Computed values

Compound & Symmetry & Case & Functional & Remark & Result & experimental value \\
\hline
ZnSnO$_{2}$ & P4mm & - & MACE-MPA-0+D3(BJ) (machine-learned potential) & - & volume 17 Å³/atom & - \\
ordered W$_{0.5}$Mo$_{0.5}$S$_{1.5}$Se$_{0.5}$ & P3m1 & biaxial ε$_{∥}$ = -1.5%, (0001) plane & GFN1-xTB (tight binding) & - & volume 17 Å³/atom & - \\
CoPd & Pm-3m & - & PBEsol & - & density of states within about 0.2 eV of the Fermi level 1.693 states/eV per atom; mean Fermi velocity 2.369 10⁵ m/s; spin polarisation near the Fermi level -88.28 %; largest spin moment on one atom 2.017 μB & Co0.5Pd0.5 (alloy, Fm-3m): ordered moment = 1.97 μB (for Co, magnetic diffuse neutron scattering) \\
ReO3-type tungsten trioxide & - & - & PBE & without LO-TO splitting & top optical phonon 566 cm-1 & - \\
Ba₂TiMoO₆ & P4/mmm, tetragonal & -1.2% strain applied along the [110] axis & PET-MAD-S 1.6 (machine-learned potential) & - & energy relative to the unstrained cell 1.586 meV/atom; uniaxial stress, positive in tension -3.278 GPa & - \\
bismuth ferrite & R3c & - & WC & not the ground state & density of states within about 0.2 eV of the Fermi level 0.572 states/eV per atom; spin polarisation near the Fermi level -48.17 %; largest spin moment on one atom 2.836 μB & ordered moment = 4.11 μB (rhombohedrally distorted perovskite, single crystal, for Fe) \\
Co$_{4}$AgCu$_{3}$ & I4/mmm & - & optB86b-vdW & - & net moment 0.9 μB/atom & - \\
ordered SrHf$_{0.5}$Ti$_{0.5}$O$_{3}$ & Fm$\bar{3}$m & biaxial ε$_{∥}$ = +2%, (001) plane & PET-OMAD-S (machine-learned potential) & - & energy relative to the unstrained cell 11.18 meV/atom; mean in-plane stress, positive in tension 6.765 GPa & - \\
LaBiFe$_{2}$O$_{6}$ & R32 & biaxial ε$_{∥}$ = -2.4%, (0001) plane & PBEsol & - & lattice constant a 5.330 Å; lattice constant c 13.29 Å; density 8.467 g/cm³; mean distance to the nearest neighbour 2.009 Å; shortest distance from O to its first shell of neighbours 1.908 Å; longest distance from O to its first shell of neighbours 1.924 Å & - \\
ordered Ge$_{0.2}$Si$_{0.8}$C & I$\bar{4}$m2 & - & r2SCAN & - & calculated smallest direct gap 1.939 eV & - \\
cesium lead bromide & Amm2 & [010] axis strained by +2.4%, remaining dimensions unchanged & r²SCAN+rVV10 & - & calculated smallest direct gap 2.201 eV & - \\
Ca2CoPd2Sb4 & I4/mmm & - & PBE & - & net moment 0.1 μB/atom & - \\
InGaAsP & R3m & - & PBEsol & - & energy of formation -0.2 eV/atom & - \\
ZrTaVSi$_{6}$ & P2 & - & SCAN & - & density of states within about 0.2 eV of the Fermi level 0.254 states/eV per atom & - \\
InGa2BN4 & P3m1 & - & GW (G₀W₀@PBE) & - & calculated smallest direct gap 1.716 eV & - \\
ordered Hf$_{0.5}$Zr$_{1.5}$CN & Cm & biaxial ε$_{∥}$ = -4.5%, (001) plane & WC & doubtful: the k-mesh, or the interpolation on it, may be too coarse & density of states within about 0.2 eV of the Fermi level 0.248 states/eV per atom & - \\
Tb$_{3}$Fe$_{2}$Cu$_{2}$Pb$_{4}$ & C2/m & - & PBE & - & volume 22 Å³/atom & - \\
In6P5As & C222 & -1.2% biaxial strain in the (001) plane & r2SCAN & - & volume 26 Å³/atom & - \\
CrWN$_{2}$ & P$\bar{3}$m1 & under uniaxial strain of +1% in the [0001] direction & PBEsol & doubtful & volume 9 Å³/atom & - \\
β-silicon nitride & - & at a pressure of 4 GPa, P63 starting geometry & PET-MAD-S 1.6 (machine-learned potential) & - & enthalpy relative to the I-43d structure -72.75 meV/atom & - \\
LaIn$_{3}$ & Pm$\bar{3}$m & - & PBEsol & - & energy of formation -0.5 eV/atom & formation enthalpy = -49.94 kcal/mol, or -0.5414 eV/atom (AuCu3 type, 298 K, DTA) \\
layered LiTiO$_{2}$ & - & - & PBEsol & - & density 4.077 g/cm³; mean distance to the nearest neighbour 2.054 Å; lattice constant a 2.876 Å; lattice constant c 14.81 Å; mean distance from the Ti site to its 6 nearest neighbours 2.038 Å & LiTiO2 (Fm-3m): density = 3.8 g/cm³ (powder, cubic, disordered Li and Ti) \\
ordered Mg$_{0.5}$Cd$_{0.5}$S$_{0.5}$Se$_{0.5}$ & R3m & - & PBEsol & - & mean electron mass 0.16 m_e & - \\
TaNb$_{2}$TiCo$_{8}$ & P3m1 & [0001] axis strained by +1.5%, remaining dimensions unchanged & PBE & - & density of states within about 0.4 eV of the Fermi level 1.518 states/eV per atom; spin polarisation near the Fermi level -10.45 %; largest spin moment on one atom 0.825 μB; energy relative to the unstrained cell 3.060 meV/atom; uniaxial stress, positive in tension 5.397 GPa & - \\